Simulation summary

Formula & Symmetry & Theory & Remark & Mean atomic volume [Å³/atom] & measured \\
\hline
Na2Te & Fm-3m & PBE & - & 33 & volume 32.42 Å³/atom (diffraction) \\
LiNO3 & R-3c, rhombohedral & HSEsol & - & 9 & - \\
antifluorite Mg2Ge & - & revPBE+D3 & - & 21 & - \\
dimorphite (As4S3) & Pnma & SCAN & - & 28 & volume 26.28 Å³/atom (diffraction) \\
orthorhombic PdSe2 & Pbca, orthorhombic & B3LYP & it relaxed far from the starting structure & 41 & volume 21.20 Å³/atom (diffraction) \\
B2 RhSc & - & vdW-DF3-opt2 & - & 16 & volume 16.45 Å³/atom (diffraction) \\
RuO2 & Pa-3 & r2SCAN+D4 & - & 9 & RuO2 (P42/mnm): volume 10.46 Å³/atom (diffraction) \\
Ir2Ce & Fd-3m, cubic & r2SCAN+D3 & - & 18 & - \\
SbTeI & C2/m, monoclinic & HSE06 & - & 38 & volume 34.63 Å³/atom (diffraction) \\
rock-salt TmAs & Fm-3m, cubic & revPBE+D3 & - & 23 & volume 23.28 Å³/atom (diffraction) \\
C40 CrSi2 & - & optB86b-vdW & - & 12 & volume 12.02 Å³/atom (diffraction) \\
UO2 & Fm-3m, cubic & r2SCAN+U, at 300 K with vibrations & - & 14 & volume 13.63 Å³/atom (diffraction) \\
orthorhombic AlSmO3 & - & HSE06+D3 & - & 10 & volume 10.46 Å³/atom (diffraction) \\
orthorhombic FeLaO3 & - & vdW-DF3-opt2 & - & 11 & volume 12.11 Å³/atom (diffraction) \\
baddeleyite (ZrO2) & - & vdW-DF2 & - & 13 & volume 11.88 Å³/atom (diffraction) \\
CrNaSi2O6 pyroxene & - & r2SCAN+rVV10 & - & 10 & volume 10.46 Å³/atom (diffraction) \\